Computed values

CsScMo2O8 [P-3m1], +1% uniaxial strain along [1-100]; CHGNet 0.3.0 (machine-learned potential); volume: 21.3 Å³/atom
tetragonal Ti2SnBa3O9 [P4/mmm], (100) plane strained biaxially by -1%; GGA-PBE; volume: 13.3 Å³/atom
C15 Co2Nb, (001) plane strained biaxially by +2%; GGA-PBEsol; volume: 12.5 Å³/atom [measured: unstrained Co2Nb (Fd-3m): volume = 12.95 Å³/atom (diffraction)]
tetragonal PbTiBa2O6 [P4/mmm], P = 2.5 GPa; r²SCAN; volume: 14.0 Å³/atom
tetragonal Sn2HgPb2Te5 [P4mm]; LDA; volume: 29.8 Å³/atom
Ni [Fm-3m], spins alternating (111) planes; GGA-PBE; volume: 10.8 Å³/atom [measured: Ni (Fm-3m): volume = 10.94 Å³/atom (diffraction)]
monoclinic Pd2TeSe3 [Pc], (001) plane strained biaxially by -3%; rev-vdW-DF2; volume: 21.4 Å³/atom
c-HfO2, P = 3 GPa; GGA-PBE; volume: 10.8 Å³/atom [measured: HfO2 (Fm-3m) at ambient pressure: volume = 11.15 Å³/atom (diffraction)]
orthorhombic VLiCs2O4 [Cmc21]; SevenNet-l3i5 (machine-learned potential); volume: 20.0 Å³/atom [measured: volume = 19.02 Å³/atom (diffraction)]
cubic Tl2SiF6 [Fm-3m]; LDA; volume: 14.9 Å³/atom
tetragonal Rb5PCl2 [P4/mmm]; GGA-PBEsol; volume: 55.2 Å³/atom
tetragonal BaO2 [I4/mmm], +1.5% uniaxial strain along [110]; GGA-PBE; volume: 17.1 Å³/atom [measured: unstrained BaO2 (I4/mmm): volume = 16.33 Å³/atom (diffraction)]
hexagonal In2Ni2AgAu [P-6m2]; PET-OMat-S (machine-learned potential); volume: 17.0 Å³/atom
AgIn [P-3m1], +1% biaxial strain in the (0001) plane; r²SCAN; volume: 21.4 Å³/atom
monoclinic Ta2La2O9 [C2/m]; PET-OMat-S (machine-learned potential); volume: 15.1 Å³/atom
hexagonal AgBSi [P63/mmc], P = 2.5 GPa; optB86b-vdW; volume: 13.8 Å³/atom
ZnO [P4/nmm]; PBEsol+D3(BJ); volume: 12.2 Å³/atom [measured: ZnO (P63mc): volume = 11.90 Å³/atom (293 K, diffraction)]
monoclinic CrSr2As2O9 [P21/m]; PBE+U; volume: 14.4 Å³/atom
trigonal AlBN2 [P3m1], P = 4 GPa; rev-vdW-DF2; volume: 7.7 Å³/atom
B8 BaO, (0001) plane strained biaxially by -0.5%; GGA-PBE; volume: 20.7 Å³/atom
RuCoSi4 [R-3m]; GGA-PBE; volume: 14.0 Å³/atom
cubic Zr2CN [Fd-3m]; PET-MAD-S 1.6 (machine-learned potential); volume: 12.6 Å³/atom
SrAl2PbO6 [P4/mmm], at 8 GPa; PET-OMAD-S (machine-learned potential); volume: 10.2 Å³/atom
orthorhombic Cd3SeTe2 [Imm2], (010) plane strained biaxially by -0.75%; GGA-PBEsol; volume: 31.6 Å³/atom